DFT results

alpha-GeTe by PET-MAD-S 1.6 (machine-learned potential) => volume 27.8 Å³/atom; vs experimental value: GeTe (Fm-3m): volume = 27.27 Å³/atom (diffraction)
cadmium zinc oxide CdZn$_3$O$_4$ [P3m1], (11$\bar{2}$0)-oriented surface, 8.2-Å-thick slab by HSEsol => electron affinity 4.60 eV
Ge5SiN8 [I-4], Bi substituting for Ge (site 2 of 2), 10% Bi by revPBE+D3(BJ) (remark: doubtful: the moment doesn't fit the electron count, so bands are partly filled on this k-mesh) => net spin moment of the cell 0.778 μB, largest spin moment on one atom 0.113 μB
SnSiC2 [R3m] by DFT-PBEsol => volume 13.0 Å³/atom
CaCuF4 [I4/mcm], neutral Cu vacancy, 24-atom cell by DFT-r2SCAN (remark: doubtful: the moment doesn't fit the electron count, so bands are partly filled on this k-mesh) => net spin moment of the cell 1.361 μB, largest spin moment on one atom 1.038 μB
ZnO, (10-10) film, about 11 Å thick by HSE06@PBE => theoretical smallest direct gap 2.486 eV
sodium lithium fluoride Na$_3$LiF$_4$ [Pm$\bar{3}$m] by DFT-PBE => volume 12.1 Å³/atom
baddeleyite-type TiO$_2$ (001) surface [P2$_1$/c], 10.0-Å-thick slab by DFT-HSE06 => electron affinity 4.41 eV; vs experimental value: TiO2 (phase not stated): electron affinity = 4.1 eV
indium gallium sulfide InGaS$_2$ [P3m1] by PET-MAD-S 1.6+D3(BJ) (machine-learned potential) => bulk modulus 36 GPa
zinc-blende GaN by PET-OMat-S (machine-learned potential) => volume 11.8 Å³/atom; vs experimental value: GaN (P63mc): volume = 11.52 Å³/atom (diffraction)
ZrTiPt2Si4 [Pm] by DFT-PBEsol (remark: doubtful: it includes the strain energy of another functional's geometry) => energy of formation -0.58 eV/atom
β-Ge$_3$N$_4$ (0001) surface, 7.8-Å-thick slab by DFT (LDA) => theoretical band gap 0.64 eV
Al$_3$P$_2$As [P3m1], neutral antisite Al on the P sublattice (site 2 of 2), biaxially strained by -1.2% in the (0001) plane ({111} in cubic notation), cell of 24 atoms, elemental reference states by PET-OMat-S (machine-learned potential) => defect formation energy 3.87 eV
Ni-Fe compound Ni$_3$Fe, (111) slab, film thickness ~8 Å by DFT-PBE => work function 5.01 eV
hafnium nitride HfN [P6$_3$/mmc] by DFT-r2SCAN => energy of formation -1.86 eV/atom; vs experimental value: HfN (B1, Fm-3m): formation enthalpy = -1.91 eV/atom (298 K)
wurtzite MgTe (10$\bar{1}$0) surface, 8.0-Å-thick slab by r2SCAN+D3(BJ) (remark: doubtful: it includes the strain energy of another functional's geometry) => surface energy 0.43 J/m2